{"compound": "AlAs2Ga3P2", "space_group": "Pm", "method": "OFR2", "computed bandgap [eV]": 1.12}
{"compound": "V3W", "space_group": "Fm-3m", "system": "(110) facet, film thickness 6.4 Å", "method": "HISS", "computed bandgap [eV]": 0.00}
{"compound": "AgGa2La2", "space_group": "P4/mbm", "system": "(100) facet, film thickness 14.2 Å", "method": "DFT (LDA)", "computed bandgap [eV]": 0.00}
{"compound": "PtSe4Y5", "space_group": "I4/mmm", "system": "(100) facet, film thickness 8.0 Å", "method": "DFT-PBEsol", "computed bandgap [eV]": 0.00}
{"compound": "B2Ba2MnO6", "space_group": "C2/m", "system": "(010) facet, film thickness 8.0 Å", "method": "DFT-HSE06", "remark": "not the ground state", "computed bandgap [eV]": 3.59}
{"compound": "BiRu2Sc", "space_group": "Fm-3m", "method": "DFT-r2SCAN", "computed bandgap [eV]": 0.00}
{"compound": "BaFS", "space_group": "C2/m", "method": "DFT-HSE06", "computed bandgap [eV]": 3.66, "experimental value": "band gap = 2.7 eV (optical reflectance)"}
{"compound": "Al6FeGa2", "space_group": "P-62m", "system": "(10-10) facet, film thickness 6.1 Å", "method": "DFT-PBEsol", "computed bandgap [eV]": 0.00}
{"compound": "Sr3In2As4", "space_group": "C2/m", "method": "HSE12s", "computed bandgap [eV]": 0.76}
{"compound": "BaGe2Mg2", "space_group": "I4/mmm", "system": "(100) facet, film thickness 4.6 Å", "method": "DFT-PBEsol", "computed bandgap [eV]": 0.00}
{"compound": "MoRuVW", "space_group": "F-43m", "system": "(110) facet, film thickness 8.7 Å", "method": "DFT-PBEsol", "computed bandgap [eV]": 0.00}
{"compound": "MgO8Sn7", "space_group": "Amm2", "method": "sX-LDA", "computed bandgap [eV]": 1.13}
{"compound": "SrTa2O6", "space_group": "C2/m", "system": "(010) surface, 7.7 Å film", "method": "HLE17", "computed bandgap [eV]": 4.17, "experimental value": "bulk SrTa2O6 (Pnma): band gap = 4.4 eV (powder, diffuse-reflection absorption spectroscopy)"}
{"compound": "Co5FeMn6", "space_group": "Immm", "system": "(001) facet, film thickness 17.8 Å", "method": "DFT-PBEsol", "computed bandgap [eV]": 0.00}
{"compound": "AgAsO3", "space_group": "R-3", "method": "DFT-HSE06", "computed bandgap [eV]": 2.04}
{"compound": "CaMo2O6", "space_group": "C2/m", "method": "DFT-HSE06", "computed bandgap [eV]": 2.05}
{"compound": "Hf2ZrCoCu2Al3", "space_group": "Amm2", "system": "(010) surface, 16.7 Å film", "method": "HSE12s", "computed bandgap [eV]": 0.00}
{"compound": "AuIn4Ni2", "space_group": "R-3m", "method": "HSE12s", "computed bandgap [eV]": 0.00}
{"compound": "AuZnZr2", "space_group": "P4/mmm", "system": "(110) facet, film thickness 8.7 Å", "method": "r²SCAN+SOC", "computed bandgap [eV]": 0.00}
{"compound": "GeGaSbSe", "space_group": "P3m1", "method": "rVV10", "remark": "doubtful: it relaxed to a cell whose proportions differ from the given one's by over 8%", "computed bandgap [eV]": 0.03}
{"compound": "Mo2V3W3", "space_group": "Immm", "method": "DFT-r2SCAN", "computed bandgap [eV]": 0.00}
{"compound": "InPd2Ti2", "space_group": "P4/mbm", "system": "(100) facet, film thickness 7.4 Å", "method": "DFT-r2SCAN", "computed bandgap [eV]": 0.00}
{"compound": "tin sesquiselenide (Sn2Se3)", "space_group": "P-3m1", "method": "HSE12s", "computed bandgap [eV]": 0.00}
{"compound": "Al4HfTi2", "space_group": "I4/mmm", "system": "(101) facet, film thickness 8.3 Å", "method": "HISS", "computed bandgap [eV]": 0.00}